First-principles data

formula & space group & system & measured & theory & remark & result \\
\hline
SnGeN2 & Ima2 & (010) facet, 3.9 Å slab & - & DFT-PBE & - & valence band maximum below the vacuum level 4.96 eV \\
indium(I) iodide & Cmcm & (001) facet, 4.7 Å slab & - & DFT-r2SCAN & - & mean distance to the closest neighbouring atom 3.158 Å; separation of the film's two opposite outermost atomic planes 2.620 Å; shortest nearest-neighbor distance 3.158 Å \\
R-niobium(V) oxide & - & - & Nb2O5 (U3O8 type): band gap = 3.3 eV & vdW-DF-cx & - & computed largest energy gap near the Fermi level 2.114 eV; computed E_LUMO − E_HOMO 2.114 eV \\
Al3PN2 & Cmc21 & (110) facet, 10.1 Å slab & - & DFT-HSE06 & - & computed E_gap 3.15 eV \\
half-Heusler ZrCoBi & - & neutral zirconium-on-cobalt antisite defect (Zr_Co), 24-atom cell, μi = μi(pure element) & - & MACE-MPA-0+D3(BJ) (machine-learned potential) & - & ΔEf 5.77 eV \\
Sn2Mo2Se7S & Pm & - & - & r2SCAN+rVV10 & doubtful: it includes the strain energy of another functional's geometry & heat of formation -0.43 eV per atom \\
Mn2SiGe & P21 & - & - & DFT-PBE & - & electronic DOS in a window of about ±0.2 eV centered on the Fermi energy 0.688 states/eV per atom; degree of spin polarisation around EF -42.94 %; maximum atom-resolved spin moment 1.123 μB \\
cesium strontium bromide & Pnma & (001) facet, 8.1 Å slab & - & DFT-PBEsol & - & valence band maximum below the vacuum level 6.38 eV \\
Cu2Sb & P4/nmm & (001) surface, 18.4 Å film & - & DFT-PBE & - & work function φ 4.40 eV \\
silicon-I & - & - & volume = 20.02 Å³/atom (300 K, diffraction) & PET-OMat-S (machine-learned potential) & - & V/N 20.4 Å^3/atom \\
W6Mo & R-3 & - & - & DFT-PBE & - & a-axis length 11.91 Å; unit-cell parameter c 2.751 Å; mass per unit volume 17.68 g/cc; mean distance to the closest neighbouring atom 2.751 Å; shortest nearest-neighbor distance 2.751 Å \\
CsCd4As3 & R-3m & neutral vacancy on the cadmium sublattice (V_Cd) (4-fold site), 32-atom cell, μi = μi(pure element) & - & r2SCAN+SOC & doubtful: it includes the strain energy of another functional's geometry & ΔEf 1.29 eV \\
Na2NbSbO6 & R3 & - & - & DFT-PBE & - & mass per unit volume 4.383 g/cc; mean distance to the closest neighbouring atom 2.053 Å; a-axis length 5.410 Å; unit-cell parameter c 15.99 Å; mean separation ⟨d⟩ between niobium and its 3 closest neighbors 1.951 Å; mean separation ⟨d⟩ between antimony and its 3 closest neighbors 1.987 Å \\
V2WGe6 & C222 & (001) facet, 13.3 Å slab & - & PET-OMAD-S (machine-learned potential) & - & surface formation energy 1.39 J/m² \\
MoSSe & Pm & - & - & PBE+D3(BJ) & - & V/N 18.5 Å^3/atom \\
LaGdPt2Bi2 & P-4m2 & - & - & SevenNet-0+D3(BJ) (machine-learned potential) & - & maximum zone-centre phonon frequency ω_max of the modelled cell 145.4 cm-1; energy relative to the composition-weighted average of GdPtBi and LaPtBi in their F-43m forms 3.279 meV atom⁻¹ \\